First-principles data

With r2SCAN+rVV10, we obtain for ordered In0.25Ga0.75Se in P6_3mc, No. 186 a bulk modulus B0 of 31 GPa. With DFT-r2SCAN, we obtain for In3O2Sr7 in I4/mmm, No. 139 a bulk modulus B0 of 32 GPa. With DFT-r2SCAN, we obtain for Ge5Te6 in P-31c, No. 163 a bulk modulus B0 of 24 GPa. With DFT-r2SCAN, we obtain for GdInNi in P-62m, No. 189 a bulk modulus B0 of 90 GPa. With DFT-r2SCAN, we obtain for Zr2CdAl in P4/mmm a bulk modulus B0 of 98 GPa. Calculations on C40 vanadium disilicide in P6_422, No. 181 with r2SCAN+rVV10 yield a bulk modulus B0 of 191 GPa. Experiment gives VSi2 (P6422) a bulk modulus of 167.2 GPa (single crystal, Hill average of measured single-crystal elastic constants). With r2SCAN+rVV10, we obtain for NiTaTe2 in Pmna, No. 53 a bulk modulus B0 of 46 GPa. Calculations on Sc5SbSe5 in C2/m with DFT-r2SCAN yield a bulk modulus B0 of 69 GPa. With r2SCAN+rVV10, we obtain for dicobalt boride (Co2B) in I4/mcm, No. 140 a bulk modulus B0 of 287 GPa. With DFT-r2SCAN, we obtain for Cu2As in P4/nmm a bulk modulus B0 of 120 GPa. With r2SCAN+rVV10, we obtain for CuRbTe2 in P4/nmm, No. 129 a bulk modulus B0 of 31 GPa. Calculations on Ca3NbV12O32 in C2/m with r2SCAN+U yield a bulk modulus B0 of 81 GPa. With r2SCAN+rVV10, we obtain for K2O6TeTi in R3, No. 146 a bulk modulus B0 of 85 GPa. Calculations on AlW5 in Cmmm, No. 65 with DFT-r2SCAN yield a bulk modulus B0 of 272 GPa. With DFT-r2SCAN, we obtain for Al2CFe4 in I4_1/amd, No. 141 a bulk modulus B0 of 156 GPa. Calculations on PPuS4 in P-1, No. 2 with r2SCAN+rVV10 yield a bulk modulus B0 of 22 GPa. With DFT-r2SCAN, we obtain for Hf3Pd5 in P4/mmm a bulk modulus B0 of 171 GPa. With DFT-r2SCAN, we obtain for HfLi2MoO6 in R3, No. 146 a bulk modulus B0 of 116 GPa. With r2SCAN+rVV10, we obtain for BiSbSeBr in R-3m a bulk modulus B0 of 24 GPa. With DFT-r2SCAN, we obtain for GaHfRh in P-62m, No. 189 a bulk modulus B0 of 158 GPa. With r2SCAN+rVV10, we obtain for KWN2 in I-42d a bulk modulus B0 of 58 GPa. Calculations on Ge15O48ReSn8 in P1, No. 1 with DFT-r2SCAN yield a bulk modulus B0 of 73 GPa. Calculations on AuBi4Dy2 in P-4m2, No. 115 with r2SCAN+rVV10 yield a bulk modulus B0 of 69 GPa. With r2SCAN+rVV10, we obtain for HfRh3Zr2 in Cmcm, No. 63 a bulk modulus B0 of 178 GPa.